Calculated properties

We ran r²SCAN on the (110) surface of zinc-blende ZnSe (F-43m) (12.0 Å film) and found that its ionization potential (IP) is 5.95 eV. Experimentally, it has an ionisation energy of 6.82 eV ((110) face).

We ran PET-MAD-S 1.6 (machine-learned potential) on LaPt2Si2 (P4/nmm) and found that its formation energy from the elements is -1.19 eV atom⁻¹.

When the Ti2CN(11-20) surface (R-3m) (film thickness 9.1 Å) is calculated with GGA-PBE, the ⟨d_NN⟩ is 2.062 Å, the film thickness t from the outermost nuclear positions is 7.642 Å and the minimum interatomic distance is 2.001 Å.

We ran GGA-PBEsol on PtCuAl4 (R-3m) and found that its volume is 16.5 Å^3/atom.

We ran vdW-DF2 on neutral Ge_i in ordered Sn0.5Ge0.5S0.5Se1.5 (P3m1) (24 atoms per supercell, pure elements as reference) (remark: doubtful: it includes the strain energy of another functional's geometry) and found that its formation energy E_f is 0.71 eV.

When Se substituting for Sb in Al2AsSb (P-4m2) (1 in 8) is calculated with GGA-PBEsol, the lattice parameter a is 4.159 Å, the cell parameter along the c axis is 5.921 Å, the average distance from the impurity site to the 4 nearest atoms is 2.552 Å and the relative change in volume per atom is -1.567 %.

When CaCdSn2O6 (R3) is calculated with MACE-MPA-0+D3(BJ) (machine-learned potential), the bulk modulus B_0 is 135 GPa.

We ran GGA-PBE on neutral Ge_Si (site 7 of 13) in GeSi13 (R3m) (42-atom host supercell) and found that its mean radial shift ⟨Δr⟩ of the defect's first neighbours (negative if inward) is 0.040 Å and its greatest distance moved by any host atom is 0.043 Å.

We ran GGA-PBE on a neutral Nb vacancy in Ta2NbN3 (P-6) (36-atom cell, from the pure elements) and found that its formation energy E_f is 3.75 eV.

When corundum-type In2O3 (R-3c) is calculated with HSE06@PBE, the calculated lowest direct band-gap energy E_dir is 2.660 eV. Experimentally, In2O3 (cubic, Ia-3) has a band gap of 2.8 eV (direct).

When ordered Ta0.75Nb0.25As1.5P0.5 (Cm) is calculated with MACE-MPA-0 (machine-learned potential), the bulk modulus B_0 is 147 GPa.

When neutral v_Te (3-fold site) in ordered Sb2S1.5Te1.5 (P-1) (30-atom host supercell) is calculated with LAK, the calculated maximum gap around the Fermi energy is 0.274 eV and the calculated energy of the lowest unoccupied state relative to the highest occupied state is 0.274 eV.